Calculated properties

We ran SOGGA on BaCa₂S₃ [Immm, no. 71] and found that its mean atomic volume is 25.4 A^3/atom.
When InAlN₂ [P3m1, no. 156] (+1% uniaxial strain along [0001]) is calculated with PBEsol, the mean lateral strain ε_lat is -0.249 %.
When CdZn3S4 [Amm2] (+1.6% biaxial strain in the (001) plane, other dimensions held) is calculated with HSE06, the theoretical min. direct gap is 2.733 eV. Experimentally, Cd0.25Zn0.75S (alloy, P63mc) has a band gap of 3.2 eV (film, optical absorption).
We ran r2SCAN on B2 RhAl [Pm3̄m, no. 221] (-2% biaxial strain in the (111) plane) and found that its lattice parameter along the a axis is 2.954 angstrom, its mass density is 8.374 g cm⁻³, its mean nearest-neighbor separation is 2.538 angstrom, its shortest Al–neighbor distance in the first coordination shell is 2.538 angstrom, its d_max from Al to its first coordination shell is 2.619 angstrom and its strain perpendicular to the (111) plane is 1.569 %. In the lab, unstrained RhAl (CsCl type, Pm-3m) shows a = 2.986 Å. In the lab, unstrained RhAl (Pm-3m) shows a density of 8.1 g/cm³ (X-ray).
We ran r2SCAN on Al₂CO [I4̄2d, no. 122] and found that its enthalpy of formation is -1.47 eV/atom.
We ran PBEsol on LiCd₂InTe₂Se₂ [Fmm2, no. 42] and found that its harmonic mean of the directional hole effective masses is 0.258 m0, its shear modulus (VRH average) is 13.27 GPa, its Young's modulus E in the Hill approximation is 35.44 GPa, its highest zone-center phonon frequency of the computed cell is 324.4 cm^-1, its energy relative to the composition-weighted average of LiCd₂InTe₄ and LiCd₂InSe₄ in their I4̄2m forms is 9.951 meV atom⁻¹ and its Poisson's ratio (Voigt–Reuss–Hill average) is 0.335.
We ran PBEsol on Mn2IrB2 [Cmmm] and found that its bulk modulus B is 279 GPa.
We ran r2SCAN on HfTiAu₂ [P4mm, no. 99] (-2.25% biaxial strain in the (001) plane, other dimensions held) and found that its density of states within about 0.2 eV of the Fermi energy is 0.467 states/eV per atom, its average electron speed at the Fermi level is 4.753 10⁵ m/s, its energy relative to the unstrained structure is 20.16 meV atom⁻¹ and its average of the two in-plane principal stresses (tension taken as positive) is -8.444 GPa.
When Li₄BaP₂ [R3̄m, no. 166] is calculated with GW (G0W0 from PBEsol), the theoretical min. direct gap is 2.031 eV.
When AlB₅N₆ [P3m1, no. 156] (at 10 GPa) is calculated with r2SCAN, the mean atomic volume is 6.5 A^3/atom.
We ran LDA on Mg₂PH [R3̄m, no. 166] and found that its softest optical mode frequency at q = 0 (negative if unstable) is -269.6 cm^-1.
When Bi₂STeCl₂ [P3m1, no. 156] (+1% uniaxial strain along [0001]) is calculated with HSE06+D3, the theoretical band gap is 1.62 eV.